Calculated properties

When Cu2Ni2O16VW3 (P1) is calculated with DFT-r2SCAN, the average volume per atom is 10.3 Å^3/atom.
We ran DFT-r2SCAN on Bi31O48Ru (R3) and found that its average volume per atom is 17.7 Å^3/atom.
We ran DFT-r2SCAN on Br12Sc2Sn3 (P21/m) and found that its average volume per atom is 34.7 Å^3/atom.
When TlLuCl6 (R-3) is calculated with DFT-r2SCAN, the average volume per atom is 26.5 Å^3/atom.
We ran DFT-PBEsol on NiIrIn3 (P21/m) and found that its average volume per atom is 18.3 Å^3/atom.
We ran r²SCAN+rVV10 on Hf4Te9 (R-3m) and found that its average volume per atom is 30.9 Å^3/atom.
When As4Ba3GeMg (C2) is calculated with HSEsol, the average volume per atom is 30.1 Å^3/atom.
We ran DFT-r2SCAN on YThBeAl2Si3 (P63mc) and found that its average volume per atom is 19.6 Å^3/atom.
We ran r²SCAN+rVV10 on RbCu2TaTe2Se2 (Ama2) and found that its average volume per atom is 28.4 Å^3/atom.
When LiZn8Al21Te40 (P-4) is calculated with DFT-HSE06, the average volume per atom is 31.2 Å^3/atom.
We ran DFT-r2SCAN on BiO48Sn4V15 (P1) and found that its average volume per atom is 14.9 Å^3/atom.
When Si2Ti2V (P4/mbm) is calculated with DFT-r2SCAN, the average volume per atom is 14.5 Å^3/atom.
We ran r²SCAN+rVV10 on Ge5O(AsO4)6 (R-3) and found that its average volume per atom is 13.9 Å^3/atom.
When LaLuSe3 (Cmcm) is calculated with r²SCAN+rVV10, the average volume per atom is 26.5 Å^3/atom.
We ran DFT-r2SCAN on In2NNi4Pd2 (I4/mmm) and found that its average volume per atom is 13.0 Å^3/atom.
When HgS2Sr (R-3m) is calculated with DFT-r2SCAN, the average volume per atom is 33.9 Å^3/atom.
When CsHfN4Re (P63) is calculated with r²SCAN+rVV10, the average volume per atom is 21.1 Å^3/atom.
We ran DFT-r2SCAN on As2CdSi20 (P-3m1) and found that its average volume per atom is 21.4 Å^3/atom.
When Ag16AtCdIn15S15Se16 (P1) is calculated with HSEsol, the average volume per atom is 25.8 Å^3/atom.
When KSr3Ge2Ta2O12 (Pn-3m) is calculated with DFT-r2SCAN, the average volume per atom is 11.9 Å^3/atom.
When Be6Cu2Pd (R-3m) is calculated with r²SCAN+rVV10, the average volume per atom is 9.2 Å^3/atom.
In the lab, CuTe (Pmmn) shows a volume of 21.37 Å³/atom (diffraction). When CuTe (R-3m) is calculated with r²SCAN+D4, the average volume per atom is 24.1 Å^3/atom.
When B12Ta2V3 (C2/m) is calculated with DFT-r2SCAN, the average volume per atom is 8.1 Å^3/atom.
We ran DFT-HSE06 on CsKLi4SSe2 (C2/m) and found that its average volume per atom is 23.3 Å^3/atom.
We ran DFT-r2SCAN on N6ReZr3 (Cmc21) and found that its average volume per atom is 12.4 Å^3/atom.
When N2PbSr4Zn (Cmmm) is calculated with r²SCAN+rVV10, the average volume per atom is 24.6 Å^3/atom.
When CNi6Zn2 (P4/mmm) is calculated with DFT-r2SCAN, the average volume per atom is 10.6 Å^3/atom.
When Cs2Th2As3 (P-3m1) is calculated with rev-vdW-DF2, the average volume per atom is 39.0 Å^3/atom.
When Pd3PtSb4 (C2/m) is calculated with OFR2, the average volume per atom is 20.4 Å^3/atom.
When Heusler Co2FeGe is calculated with DFT-r2SCAN, the average volume per atom is 11.6 Å^3/atom.
When Cd2Cs2O3 (P21/c) is calculated with DFT-r2SCAN, the average volume per atom is 20.7 Å^3/atom.
In the lab, AgO3Ta (R3c) shows a volume of 12.10 Å³/atom (diffraction). We ran r²SCAN+rVV10 on AgO3Ta (R-3c) and found that its average volume per atom is 12.0 Å^3/atom.